Within r²SCAN, YRu₂P₂ (space group I4/mmm, tetragonal) (+1% uniaxial strain along [001]) is found to have a mean density of states in a window of roughly ±0.2 eV centred on EF of 0.344 states/eV per atom, a strain energy Es of 0.905 meV/atom and a uniaxial stress σ (positive in tension) of 1.889 GPa.
Within r²SCAN, Ca₂TiVO₆ (space group P4/mmm, tetragonal) (at 3 GPa) (remark: doubtful) is found to have a largest local spin magnetic moment μ_spin of 0.732 Bohr magnetons.
Na₂ZnO₂ (space group P2₁/c, monoclinic) was studied in MACE-MPA-0 (machine-learned potential), where its V/N equals 13.7 Å³/atom.
Within SevenNet-l3i5 (machine-learned potential), yttrium tantalate (space group P4̄m2, tetragonal) is found to have a V/N of 11.6 Å³/atom. Measurements on YTaO4 (P2/c) find a volume of 12.21 Å³/atom (diffraction).
Y₂AlN₃ (space group P3̄m1, trigonal) (at 10 GPa) was studied in PBEsol, where its lattice parameter a equals 3.230 Å, its c-axis lattice parameter equals 7.783 Å, its ρ_calc equals 5.827 g cm⁻³, its nearest-neighbor distance averaged over all atoms equals 2.244 Å and its mean distance between the aluminum site and the 6 closest atoms equals 2.155 Å.
ZrAu₄ (space group Pnma, orthorhombic) (+3.38% shear strain between [100] and [010]) was studied in MACE-MPA-0 (machine-learned potential), where its strain energy Es equals 2.122 meV/atom and its shear stress component equals 1.088 GPa.
HfTi₂SiO₈ (space group C2/m, monoclinic) was studied in PBE (remark: doubtful), where its CBM effective mass equals 1.17 mₑ.
Within LDA, Cd₂Sb₂Te₅ (space group P3̄m1, trigonal) (+0.75% uniaxial strain along [11-20]) is found to have a V/N of 29.1 Å³/atom.
Within HSE06, ThCN (space group C2/m, monoclinic) (-1% biaxial strain in the (100) plane) is found to have a calculated Eg^dir of 2.747 eV.
CdZnSnO₄ (space group Imma, orthorhombic) (-1.5% uniaxial strain along [100]) was studied in PBEsol, where its V/N equals 12.7 Å³/atom.
Within GW (G0W0 from PBE), half-Heusler ZrNiSn (space group F-43m) (-1% biaxial strain in the (001) plane) is found to have a calculated E_gap of 1.00 eV. When unstrained ZrNiSn (half-Heusler, F-43m) is measured, the band gap is 0.5 eV (single crystal, angle-resolved photoemission spectroscopy).
Within HSE06@PBE, a sheet of GeSb₂Se₂Te₂ (-1.5% biaxial strain in its plane) (remark: doubtful) is found to have an electron affinity of 4.93 eV.
Hg6SSe2Te3 (space group P3m1) was studied in PET-OMat-S (machine-learned potential), where its wavenumber of the lowest-lying optical phonon at the Brillouin zone centre (negative if imaginary) equals 14.10 cm⁻¹.
8H-silicon carbide was studied in PBEsol, where its V/N equals 10.3 Å³/atom. Experimentally, it has a volume of 10.34 Å³/atom (8-layer polytype, diffraction).
ScInAl2N4 (space group Pm) was studied in PBEsol, where its ρ_calc equals 4.460 g cm⁻³, its nearest-neighbor distance averaged over all atoms equals 1.944 Å, its lattice parameter a equals 5.389 Å, its lattice parameter b equals 3.296 Å, its c-axis lattice parameter equals 5.655 Å and its interaxial angle β in the conventional cell equals 90.06 deg.
Within rigid-ion Morse (force field), SnGeSi₆O₁₆ (space group C2, monoclinic) (-1% biaxial strain in the (010) plane) is found to have a strain energy Es of 0.287 meV/atom and a ⟨σ∥⟩ (tension positive) of -0.297 GPa.
Within r²SCAN, NiAgCu₂ (space group I4̄m2, tetragonal) (+2.4% uniaxial strain along [110]) is found to have a mean density of states in a window of roughly ±0.2 eV centred on EF of 0.434 states/eV per atom, an average vF of 6.061 10⁵ m/s, a strain energy Es of 2.334 meV/atom and a uniaxial stress σ (positive in tension) of 2.453 GPa.
Within PBE+U, Sr2CrAsO6 (space group Fm-3m) is found to have a V/N of 11.7 Å³/atom.
Within PBE+D3(BJ), Sn₂GePb (space group Pmm2, orthorhombic) is found to have a mean density of states in a window of roughly ±0.2 eV centred on EF of 0.137 states/eV per atom.
Within MACE-MPA-0 (machine-learned potential), La₂Ru₃Fe₃Si₄ (space group P2/m, monoclinic) (-1.5% uniaxial strain along [010]) is found to have a V/N of 16.1 Å³/atom.
Within r²SCAN, δ-MoN (space group P63mc) (-2% uniaxial strain along [1-100]) (remark: doubtful: the cells may differ in a second way, such as a distortion that only some of them made, so their differences needn't come from the stated change) is found to have a mean density of states in a window of roughly ±0.4 eV centred on EF of 0.385 states/eV per atom, a strain energy Es of 3.656 meV/atom and a uniaxial stress σ (positive in tension) of -10.74 GPa.
Within PET-MAD-S 1.6 (machine-learned potential), Al₂NP (space group P3m1, trigonal) (-1% biaxial strain in the (0001) plane) (remark: without LO-TO splitting) is found to have a top zone-centre optical mode of 671 cm⁻¹.
Within PBEsol, niobium phosphide (space group P6̄m2, hexagonal) is found to have a V/N of 15.6 Å³/atom.
Within HSE06+D3(BJ), Mg2CdHg3O6 (space group R3) (-1% biaxial strain in the (0001) plane) is found to have a calculated Eg^dir of 0.755 eV.
Ta₈N₅ (space group P4/mmm, tetragonal) was studied in MACE-MPA-0 (machine-learned potential), where its V/N equals 12.5 Å³/atom.
Within AM05, NaTiNBr (space group R3m) (+3% biaxial strain in the (0001) plane) is found to have an average vF of 1.350 10⁵ m/s, a largest local spin magnetic moment μ_spin of 0.886 Bohr magnetons, a strain energy Es of 18.37 meV/atom and a ⟨σ∥⟩ (tension positive) of 5.884 GPa.
Within MACE-MPA-0 (machine-learned potential), Ba2FeWO6 (space group Fm-3m) is found to have a V/N of 14.4 Å³/atom. Experimentally, it has a volume of 13.46 Å³/atom (diffraction).
Co₂PtSi₆ (space group P3̄m1, trigonal) was studied in PBEsol, where its V/N equals 13.7 Å³/atom.
Within PBEsol, ErHfC₄ (space group Pmmm, orthorhombic) (+1% biaxial strain in the (010) plane) is found to have a mean density of states in a window of roughly ±0.2 eV centred on EF of 0.885 states/eV per atom, a spin polarization P close to the Fermi level of -78.44 %, a largest local spin magnetic moment μ_spin of 2.352 Bohr magnetons, a strain energy Es of 3.011 meV/atom and a ⟨σ∥⟩ (tension positive) of 4.771 GPa.
RuNbO₄ (space group Cmmm, orthorhombic) was studied in SevenNet-0 (machine-learned potential), where its E_form equals -1.81 eV atom⁻¹.
Within SevenNet-0 (machine-learned potential), InAlO₃ (space group R32, rhombohedral) is found to have an E_form of -2.23 eV atom⁻¹.
Tl₃MnReO₈ (space group Cm, monoclinic) was studied in r²SCAN, where its largest local spin magnetic moment μ_spin equals 0.900 Bohr magnetons.